Simulation summary

1. RaSnF₆(112̄0) surface [R3̄, #148], 3.8-Å-thick slab: GGA-PBEsol electron affinity (EA) 3.37 eV
2. orthorhombic Sr-Mg-Sn compound SrMgSn [Pnma], (001) surface plane, 13.1 Å thick film: TM electron affinity (EA) 2.28 eV
3. orthorhombic PbSn<sub>2</sub>Te<sub>3</sub> (lead tin telluride) [Immm], (010) surface plane, 6.3 Å thick film: r2SCAN meta-GGA electron affinity (EA) 3.21 eV
4. CaBi<sub>2</sub>F<sub>8</sub> (calcium bismuth fluoride), slab cut parallel to the (100) plane, approximately 8 Å thick, indexed in the unit cell of the ordered structure: HSE06 hybrid DFT electron affinity (EA) 3.58 eV
5. double perovskite Ca<sub>2</sub>AlTaO<sub>6</sub>, (010) surface plane, 5.4 Å thick film: GGA-PBEsol electron affinity (EA) 1.71 eV
6. Al3B5N5P3 [Cm], sheet, 2 layers: DFT-LDA (remark: doubtful: the cell may not be fully relaxed) electron affinity (EA) 4.46 eV
7. orthorhombic In<sub>5</sub>P<sub>4</sub>Sb [Imm2], (100) surface plane, 8.5 Å thick film: HSE06 hybrid DFT electron affinity (EA) 3.66 eV
8. monoclinic W<sub>4</sub>MoS<sub>7</sub>Se<sub>3</sub> [Cm], atomically thin sheet, 2 ML: r²SCAN+D3(BJ) (remark: doubtful) electron affinity (EA) 4.22 eV
9. Na2Tl3Br5 [C2/m], (100) surface, 12.7 Å film: HSE03 electron affinity (EA) 2.73 eV
10. triclinic CsTiSeS<sub>2</sub> [P-1], (110) surface plane, 10.3 Å thick film: DFT-LDA electron affinity (EA) 3.74 eV
11. MnPt<sub>2</sub>Se<sub>6</sub> (manganese platinum selenide), atomically thin sheet: mBEEF electron affinity (EA) 4.99 eV
12. InGaNAs [Cm], (010) surface, 5.5 Å film: HSE06 hybrid DFT electron affinity (EA) 4.09 eV
13. pyroxene-type BiGaO<sub>3</sub>, (001) surface plane, 9.9 Å thick film: HSE06 hybrid DFT electron affinity (EA) 2.26 eV
14. BiSeI [P21/m], sheet, 3 layers: DFT-LDA electron affinity (EA) 4.96 eV [lab value: BiSeI (Pnma): electron affinity = 4.1 eV (film, UPS ionisation energy minus the measured optical gap)]
15. monoclinic InGaSe<sub>2</sub> (indium gallium selenide) [C2/m], atomically thin sheet, thickness 1 layer: r²SCAN+D3(BJ) electron affinity (EA) 3.96 eV
16. monoclinic SrPSe<sub>3</sub> [P2<sub>1</sub>/c], (110) surface plane, 9.2 Å thick film: GGA-PBEsol electron affinity (EA) 4.72 eV